Computed values

Formula & Symmetry & System & Theory & Remark & Result & experiment \\
\hline
rock salt cadmium(II) sulfide & - & Lu_Cd, 12.5% Lu & vdW-DF-cx & - & calculated largest eigenvalue gap in the neighborhood of the Fermi level 0.313 eV; calculated energy of the lowest unoccupied state relative to the highest occupied state 0.000 eV & undoped CdS (phase not stated): band gap 2.42 eV (direct, bulk) \\
MgZr6Bi2 & P-62m, No. 189 & - & MGGAC & - & electronic density of states near the Fermi level (within about 0.2 eV) 0.568 states/eV per atom & - \\
LaY4As5 & C2/m, No. 12 & (100) slab, 11.9 Å film & DFT-PBEsol & - & WF 3.94 eV & - \\
ScNi2Al2 & P4/nmm, No. 129 & - & optB86b-vdW & - & electronic density of states near the Fermi level (within about 0.4 eV) 0.686 states/eV per atom & - \\
Zr2Nb2WC5 & Cm, No. 8 & neutral W_Nb (site 2 of 2), 30-atom cell & rSCAN & - & electronic density of states near the Fermi level (within about 0.4 eV) 0.295 states/eV per atom & - \\
TiO2-II & Pbcn & - & DFT-HSE06 & - & calculated largest eigenvalue gap in the neighborhood of the Fermi level 4.187 eV; calculated energy of the lowest unoccupied state relative to the highest occupied state 4.187 eV & TiO2 (Pbcn): band gap 3.18 eV (powder, nanostructure, valence-loss EELS and UV-VIS diffuse reflectance) \\
Sr2NiAuN & P4/mmm, No. 123 & - & DFT-r2SCAN & - & a 5.381 Å; lattice parameter c 3.582 Å & - \\
Mg3La4Ge & P4/mmm, No. 123 & Cd_Mg (14-fold site), 1 in 12 & DFT (LDA) & doubtful: it includes the strain energy of another functional's geometry & substitution energy -0.47 eV & - \\
beta-B3Si & - & Br_B (site 4 of 4), 1 in 48 & TPSS & - & calculated largest eigenvalue gap in the neighborhood of the Fermi level 0.611 eV; calculated energy of the lowest unoccupied state relative to the highest occupied state 0.611 eV & undoped B3Si (Imma): band gap 2.0 eV (diffuse reflectance) \\
IrNi3Se8 & P-3m1 & sheet, 3 layers & rVV10 & - & energy of cleavage 0.73 J/m2 & - \\
VNb2TaO8 & Imm2, No. 44 & (010) slab, 3.4 Å film & PBEsol+DMFT & not the ground state & largest local d moment surviving at long times in the paramagnet 2.899 Bohr magnetons; maximum short-time (τ = 0) d-shell moment 2.981 Bohr magnetons & - \\
Ag5Cu & P4/mmm, No. 123 & neutral Vac_Cu, 24-atom cell, Cu-rich & r²SCAN+SOC & doubtful: it includes the strain energy of another functional's geometry & ΔEf 0.44 eV & - \\
Ra2ZrO4 & I4/mmm & (001) surface, 13.8 Å film & DFT-r2SCAN & - & E_vac − E_VBM 3.55 eV & - \\
ordered AlAs0.6Sb0.4 & Imm2, No. 44 & (100) slab, 8.3 Å film & DFT-r2SCAN & - & calculated electronic band gap 1.37 eV & - \\
copper germanium sulphide (Cu2GeS3) & Imm2, No. 44 & Mn_Ge, 1 in 5 & DFT-HSE06 & doubtful: it includes the strain energy of another functional's geometry & substitution energy -0.42 eV & - \\
TiCo2Al2 & - & (100)-cut slab, about 11 Å thick, with Ru for the outermost Al & DFT-r2SCAN & - & electronic density of states near the Fermi level (within about 0.2 eV) 0.603 states/eV per atom; spin polarization near EF 5.79 %; largest local magnetic moment (spin contribution) 1.659 Bohr magnetons & - \\
BaInP & Pnma & - & PET-OMat-S (machine-learned potential) & - & lowest optical phonon frequency at Γ (imaginary shown as negative) 48.51 cm^-1 & - \\
Ta3Pt & Pm-3n & neutral Pt vacancy, 32-atom cell, Ta-rich & optPBE-vdW & doubtful: it includes the strain energy of another functional's geometry & ΔEf 2.92 eV & - \\
Ca2HgBr6 & C2/m, No. 12 & 2D sheet, 1 layer & HSE12s+SOC & - & E_vac − E_VBM 7.99 eV & - \\
Al4Zr2C5 & R-3m & N substituting for C (next to 5 Al), 1 in 15 & DFT (LDA) & doubtful: it includes the strain energy of another functional's geometry & substitution energy -4.28 eV & - \\
FeBi2F8 & C2/m, No. 12 & - & r²SCAN+rVV10 & - & calculated largest eigenvalue gap in the neighborhood of the Fermi level 2.076 eV; calculated energy of the lowest unoccupied state relative to the highest occupied state 0.948 eV & - \\
gamma-copper(II) molybdate & - & Fe_Cu (site 1 of 3), 1 in 6 & r²SCAN+rVV10 & - & calculated largest eigenvalue gap in the neighborhood of the Fermi level 0.674 eV; calculated energy of the lowest unoccupied state relative to the highest occupied state 0.000 eV & - \\
TaNiCu & P-6m2 & - & WC & - & electronic density of states near the Fermi level (within about 0.2 eV) 0.693 states/eV per atom; average vF 4.473 10⁵ m/s & - \\
Mo3N2 & R-3m & (10-11) surface, 4.9 Å film & DFT-r2SCAN & - & surface energy σ 2.46 J/m2 & - \\
PtTe5 & Cmmm, No. 65 & Pd_Pt, 1 in 6 & DFT-PBEsol & - & electronic density of states near the Fermi level (within about 0.4 eV) 0.354 states/eV per atom & - \\
Hf4N5 & I4/m, No. 87 & C_N (4-fold site), 1 in 20 & BEEF-vdW & - & electronic density of states near the Fermi level (within about 0.4 eV) 0.175 states/eV per atom & - \\
Zr4NbGa3 & I4/mcm, No. 140 & - & DFT-r2SCAN & - & a 10.77 Å; lattice parameter c 5.305 Å; volumetric mass density 7.194 g/cm^3; mean NN distance 2.777 Å; Nb–neighbour distance averaged over the 6 closest atoms 2.719 Å & - \\
Pb4GeTe5 & C2/m, No. 12 & neutral Vac_Pb (site 2 of 2), 30-atom cell & TM & - & calculated largest eigenvalue gap in the neighborhood of the Fermi level 0.883 eV; calculated energy of the lowest unoccupied state relative to the highest occupied state 0.000 eV & - \\
Ni2AlO4 & I41/amd, No. 141 & Zn_Al, 1 in 4 & HISS & doubtful: the run may have ended in a false, metastable or unconverged electronic or spin state & largest local magnetic moment (spin contribution) 1.593 Bohr magnetons & - \\
CaGa2Al & Pnma, No. 62 & - & SevenNet-0 (machine-learned potential) & - & ΔHf -0.39 eV per atom & - \\
Ba2Pt6GaAs & R-3m, No. 166 & - & DFT-r2SCAN & - & a 6.692 Å; lattice parameter c 16.93 Å; volumetric mass density 12.07 g/cm^3; mean NN distance 2.628 Å; separation of the closest pair of atoms 2.449 Å & - \\
ordered Si0.5Sn0.5 & Imm2, No. 44 & neutral Vac_Sn (site 3 of 5), 30-atom cell, Sn-rich & vdW-DF3-opt2 & doubtful: it includes the strain energy of another functional's geometry & ΔEf 1.84 eV & - \\